DFT results

| compound | space group | case | expt. | theory | remark | V/N [A^3/atom] |
|---|---|---|---|---|---|---|
| Ga₃AlBSb₅ | R3m, No. 160 | - | - | GGA-PBEsol | - | 26 |
| IBr₃ | P1̄, No. 2 | pressure: 4 GPa | - | HSE06+D3 | - | 29 |
| C₆H₅I₂N | P2₁2₁2₁, No. 19 | under biaxial strain of -1% in the (010) plane | unstrained C6H5I2N (P212121): volume 14.58 Å³/atom (200 K, diffraction) | CHGNet 0.3.0+D3(BJ) (machine-learned potential) | - | 14 |
| CoIrNiAl | Pmmm | - | - | r²SCAN | doubtful | 12 |
| LaCr2SiGeC | P4mm | - | - | HISS | doubtful | 16 |
| Rh5Ni3 | Cmmm | - | - | MACE-MPA-0 (machine-learned potential) | - | 13 |
| CdTiO₃ | Pna2₁, No. 33 | under biaxial strain of -1.5% in the (010) plane | unstrained CdTiO3 (Pna21): volume 11.03 Å³/atom (diffraction) | GGA-PBEsol | - | 11 |
| Mn3Sn | Pm-3n | - | Mn3Sn (P63/mmc): volume 15.77 Å³/atom (diffraction) | r²SCAN | not the ground state | 17 |
| ZrTaMo₆ | Amm2, No. 38 | - | - | HSEsol | - | 16 |
| RbTaP2O8 | C2/m | - | - | r²SCAN | - | 16 |
| ordered CdS₀.₄Se₀.₆ | I4/mmm, No. 139 | -1.2% [001] uniaxial strain | - | PET-OMat-S (machine-learned potential) | - | 23 |
| Ti6AlGaN2 | Amm2 | - | - | SevenNet-0 (machine-learned potential) | - | 14 |